We ran PET-MAD-S 1.6 (machine-learned potential) on Ga5P2As2Sb in Imm2 and found that its volume per atom is 22.8 Å³ per atom.

We ran PBE+U on KZnCrF$_6$ in Imma and found that its calculated E$_{CBM}$ − E$_{VBM}$ over the mesh k-points only (may exceed the true E$_g$, taken as 0 if below 0.1 eV) is 3.25 eV.

We ran SevenNet-l3i5 (machine-learned potential) on C54-TiSi$_2$ and found that its volume per atom is 14.2 Å³ per atom. In the lab, it shows a volume of 14.14 Å³/atom (diffraction).

We ran PBEsol on Ge$_3$Si$_{11}$ in Imm2 (at 3 GPa) and found that its maximum first-shell Ge–neighbour separation r$_{max}$ is 2.366 angstrom and its volume change is -3.112 %.